First-principles data

| formula | symmetry | case | observed | functional | remark | result |
|---|---|---|---|---|---|---|
| Co$_4$Cr$_3$Fe | I4/mmm | - | - | MEAM (force field) | - | atomic volume 11.3 A^3/atom |
| scheelite calcium wolframate | - | +3% biaxial strain in the (100) plane | unstrained CaWO4 (I41/a): volume 13.04 Å³/atom (298 K, diffraction) | PET-OMat-S (machine-learned potential) | doubtful: this method may have relaxed the cell to another structure than the given one | atomic volume 13.5 A^3/atom |
| C12H12Se4 | C2/m | at 4.5 GPa | - | HSE06+D3 | - | calculated min. direct gap 2.097 eV |
| CuK$_5$O$_2$Te | P4/mmm | - | - | DFT-HSE06 | - | calculated min. direct gap 2.640 eV |
| AgBaLaS$_3$ | Cmcm | - | - | DFT-HSE06 | - | calculated band gap 2.71 eV |
| B$_2$Ga$_2$NP$_3$ | P3m1 | - | - | DFT-HSE06 | doubtful: it includes the strain energy of another functional's geometry | formation energy from the elements 0.19 eV/atom |
| AsTe | Fm$\bar{3}$m | - | - | PBEsol+SOC | - | density of states within about 0.2 eV of the Fermi energy 0.504 states/eV per atom; avg. Fermi velocity v$_F$ 15.16 10⁵ m/s |
| C$_2$CoPu | Amm2 | +0.75% biaxial strain in the (001) plane | - | DFT (LDA) | - | density of states within about 0.2 eV of the Fermi energy 1.861 states/eV per atom; avg. Fermi velocity v$_F$ 0.810 10⁵ m/s; spin polarization near E$_F$ 85.42 %; highest spin magnetic moment among all atomic sites 4.683 μ_B |
| stannous sulfide (SnS) | P6$_3$mc | - | SnS (Pnma): formation enthalpy -100 kJ/mol (298 K) | DFT-r2SCAN | - | formation energy from the elements -0.28 eV/atom |
| thallous telluride (Tl$_2$Te) | P$\bar{3}$m1 | +3% biaxial strain in the (0001) plane | unstrained Tl2Te (C2/c): volume 32.68 Å³/atom (293 K, diffraction) | DFT-PBEsol | doubtful: it relaxed to a cell whose proportions differ from the given one's by over 8% | atomic volume 34.0 A^3/atom |
| Co$_8$TaTiW$_2$ | P3m1 | - | - | DFT-r2SCAN | - | atomic volume 11.9 A^3/atom |
| kyanite (Al2SiO5) | P-1 | +3% uniaxial strain along [010], other dimensions held | - | DFT-r2SCAN | - | reciprocal of the direction-averaged inverse hole effective mass 2.894 m0; applied uniaxial stress (σ > 0 for tension) 10.77 GPa |